Computed values

* tetragonal CsInBr4 [I-4]: r2SCAN atomic volume 38.8 Å3/atom
* monoclinic NaAgO2 [C2/m]: r2SCAN atomic volume 12.9 Å3/atom
* triclinic Y6NiI10 [P-1]: PBE atomic volume 38.7 Å3/atom; vs measured: volume = 36.06 Å³/atom (293 K, diffraction)
* tetragonal Eu(HF2)F [P4/nmm]: r2SCAN atomic volume 13.8 Å3/atom
* trigonal Hg3As2O6 [P-31m]: r²SCAN+rVV10 atomic volume 19.1 Å3/atom
* monoclinic Li3Ni2RuO6 [C2]: r²SCAN+U atomic volume 8.8 Å3/atom
* orthorhombic manganese tetraborate [Cmcm]: r2SCAN atomic volume 7.8 Å3/atom
* monoclinic CsNi(CN)2 [C2/m]: r2SCAN atomic volume 20.9 Å3/atom